First-principles data

Formula & Symmetry & Case & Functional & Remark & Result & experiment \\
\hline
Cu4Ga2ScV & P4/mmm & - & rMS-RPBEl & not the ground state & D(E) averaged from about 0.2 eV below to about 0.2 eV above E_F 0.392 states/eV per atom; spin polarisation of the electronic states near the Fermi level -0.86 %; highest spin magnetic moment among all atomic sites 2.034 Bohr magnetons & - \\
Fe2Ni7 & P-62m & - & PBEsol & - & D(E) averaged from about 0.2 eV below to about 0.2 eV above E_F 0.922 states/eV per atom; spin polarisation of the electronic states near the Fermi level -60.17 %; highest spin magnetic moment among all atomic sites 2.627 Bohr magnetons & - \\
SnSb4Se7 & P-3m1 & - & r2SCAN+rVV10 & - & formation enthalpy -0.3 eV/atom & - \\
AgAlSe2 & P-4m2 & - & TASK & - & calculated band gap E_g 2.4 eV & AgAlSe2 (I-42d): band gap = 2.55 eV \\
PoY & P63/mmc & - & N12 & - & lowest optical phonon frequency at Γ (imaginary shown as negative) 80.85 1/cm & - \\
Co2Fe8Pt & C2/m & - & optPBE-vdW & doubtful: it includes the strain energy of another functional's geometry & formation enthalpy 0.0 eV/atom & - \\
PuSn2 & Cmmm & - & PET-OMat-S (machine-learned potential) & doubtful: it relaxed to a cell whose proportions differ from the given one's by over 8% & highest Γ-point phonon frequency of the simulation cell 123.0 1/cm & - \\
Al3Ni2Ta & P4/mmm & - & r2SCAN & - & D(E) averaged from about 0.2 eV below to about 0.2 eV above E_F 0.365 states/eV per atom & - \\
DyIn3Mg2 & Cmmm & - & MACE-MPA-0 (machine-learned potential) & - & formation enthalpy -0.3 eV/atom & - \\
FeIr4La2Sn3 & P-4m2 & - & r2SCAN & - & lowest optical phonon frequency at Γ (imaginary shown as negative) 41.07 1/cm & - \\
AgNb8 & I4/mmm & - & LDA & - & D(E) averaged from about 0.2 eV below to about 0.2 eV above E_F 0.991 states/eV per atom & - \\
Sr2GeO2Te2 & C2/m & at 3 GPa & r2SCAN & - & m_e* 1.54 m₀ & - \\
CSe2 & R-3c & at 1 GPa & r2SCAN+D3(BJ) & - & calculated E_g (direct) 2.205 eV & - \\
Co3Hf2Mn & R-3m & - & PBEsol & - & compression modulus 196 GPa & - \\
CHfSiTi & R3m & - & r2SCAN & - & formation enthalpy -0.8 eV/atom & - \\
CaMgAuSi2 & I-4m2 & on the lattice of SrMgAuSi2 & r2SCAN & - & D(E) averaged from about 0.2 eV below to about 0.2 eV above E_F 0.211 states/eV per atom; Hill-averaged shear modulus G_H 41.15 GPa; Hill Young's modulus E_H 101.0 GPa; elastic stiffness c11 115.7 GPa; elastic stiffness c12 21.84 GPa; elastic stiffness c13 36.07 GPa & - \\
SnGe2C4Si & Aem2 & - & AM05 & doubtful: it includes the strain energy of another functional's geometry & E − E(I-4 ordering) 5.761 meV atom⁻¹ & - \\
IrMnP & P-62m & - & HSE06 & - & magnetic moment per atom 1.4 μB/atom & - \\
Cd3ZnS3Te & P3m1 & at 3 GPa & HSE06 & - & a 4.111 Å; unit cell dimension c 13.67 Å; density 5.199 g cm⁻³; average distance from each atom to its closest neighbor 2.478 Å; distance from cadmium to the closest atom in its first coordination shell 2.491 Å; longest Cd bond length in the first coordination shell 2.767 Å & - \\
C5H8NO3PS & P21/c & - & r2SCAN+D3(BJ) & doubtful & m_e* 8.28 m₀ & - \\
quaternary Heusler CrFeCoGe & F-43m & +0.8% biaxial strain in the (001) plane & r2SCAN+rVV10 & - & volume per atom 11 Å³ per atom & - \\
N8Ti3Y5 & R-3m & - & r2SCAN & - & a 6.541 Å; unit cell dimension c 16.13 Å; density 5.838 g cm⁻³; average distance from each atom to its closest neighbor 2.266 Å; distance from yttrium to the closest atom in its first coordination shell 2.322 Å; longest Y bond length in the first coordination shell 2.427 Å & - \\
B2MnO6Sr & R-3 & spins parallel & WC & - & highest spin magnetic moment among all atomic sites 2.441 Bohr magnetons & - \\
Ni2Si2Zr & I4/mmm & +2% biaxial strain in the (001) plane, other dimensions held & r2SCAN & - & D(E) averaged from about 0.2 eV below to about 0.2 eV above E_F 0.532 states/eV per atom; strain energy 12.55 meV atom⁻¹; mean in-plane stress σ_∥ (positive = tensile) 7.108 GPa & - \\
Cs2InBr5 & P4/mmm & - & DD-r2SCANH & - & calculated E_g (direct) 4.824 eV & - \\
beta-O & - & +2% biaxial strain in the (0001) plane, other dimensions held & HSEsol & doubtful & direction-averaged hole mass m_h (harmonic mean) 5.102 m₀ & - \\
CaCuO2 & P21/m & at 2 GPa & r2SCAN & - & a 3.460 Å; unit cell dimension b 4.388 Å; unit cell dimension c 6.606 Å; density 4.634 g cm⁻³; average distance from each atom to its closest neighbor 1.950 Å & - \\
Ag3BiSe4 & I-42m & +2.4% biaxial strain in the (001) plane & MS2 & - & D(E) averaged from about 0.2 eV below to about 0.2 eV above E_F 0.480 states/eV per atom & - \\
CaO8Zn7 & P3m1 & - & rigid-ion Morse (force field) & - & volume per atom 12 Å³ per atom & - \\
Bi2S2Se & R3m & - & r2SCAN+D3(BJ) & - & elastic stiffness c13 19.10 GPa; elastic stiffness c33 36.33 GPa; elastic stiffness c44 17.50 GPa; Voigt-Reuss-Hill Poisson ratio ν_VRH 0.246 & - \\
Ba3SrFe2Se9 & P3m1 & - & r2SCAN & not the ground state & lowest optical phonon frequency at Γ (imaginary shown as negative) 20.12 1/cm & - \\
AsGaInSb & Pmmn & - & HSEsol & doubtful & D(E) averaged from about 0.2 eV below to about 0.2 eV above E_F 0.288 states/eV per atom & - \\